DFT results

Fe₂TaTi (space group Fm3̄m, no. 225) / SevenNet-l3i5 (machine-learned potential) / polycrystalline P-wave velocity 5.063 km s⁻¹ / transverse sound velocity vt of the polycrystalline aggregate 2.103 km s⁻¹ / elastic Debye temperature θD 296.0 K
cubic barium stannate (space group Pm3̄m, no. 221) / CHGNet 0.3.0 (machine-learned potential) / polycrystalline P-wave velocity 5.271 km s⁻¹ / transverse sound velocity vt of the polycrystalline aggregate 2.797 km s⁻¹ / elastic Debye temperature θD 380.0 K; vs experiment: longitudinal speed of sound = 6150 m/s (cubic, single crystal, 298 K), transverse speed of sound = 3.81 km/s (at 95% of the theoretical density, at room temperature, by ultrasonic pulse-echo, on a sintered polycrystal), Debye temperature = 497 K (cubic, single crystal, calorimetric)
Al₄As₃Sb (space group Amm2, no. 38) / PBEsol / polycrystalline P-wave velocity 5.439 km s⁻¹ / transverse sound velocity vt of the polycrystalline aggregate 3.054 km s⁻¹ / elastic Debye temperature θD 348.6 K
MoNb (space group Pm3̄m, no. 221) / SevenNet-0 (machine-learned potential) / polycrystalline P-wave velocity 5.437 km s⁻¹ / transverse sound velocity vt of the polycrystalline aggregate 1.960 km s⁻¹ / elastic Debye temperature θD 257.7 K; vs experiment: Nb0.5Mo0.5 (alloy, bcc, Im-3m): Debye temperature = 380 K (calorimetric)